crystal  space group  case  functional  remark  calculated band gap [eV]  lab value
As2In7P4Sb  R3m, No. 160  -  hybrid DFT (HSE06)  -  0.00  -
RuPdGaAl  F-43m  -  DFT (LDA)  -  0.00  -
Fr3OBr  P63/mmc  -  DFT (r2SCAN)  -  1.69  -
AgAlO2  P3m1, No. 156  -  HSE03  -  2.46  AgAlO2 (Pna21): band gap 2.83 eV
RbKBr2  Fm-3m  -  DFT (r2SCAN)  -  4.78  -
FIO2  Cc, No. 9  +3% biaxial strain in the (010) plane, other dimensions held  HSE06+D3(BJ)  doubtful: it relaxed to a cell whose proportions differ from the given one's by over 8%  4.39  -
Ca2MgPd2  Immm, No. 71  -  mBEEF  -  0.00  -
3C-SiC  F-43m  -  hybrid DFT (HSE06)  -  2.36  band gap 2.4 eV (3C, indirect, low temperature)
CuH3Sr  Cmc21, No. 36  at 2.5 GPa  hybrid DFT (HSE06)  -  2.11  -
Al2S3  Cc, No. 9  -  r2SCAN+rVV10  -  3.33  Al2S3 (wurtzite): band gap 4.1 eV (298 K)
PtCu3Ag2  P-3m1  on the lattice of NiCu3Ag2  hybrid DFT (HSE06)  -  0.00  -
AlTi2Zn  P4/mmm, No. 123  -  hybrid DFT (HSE06)  -  0.00  -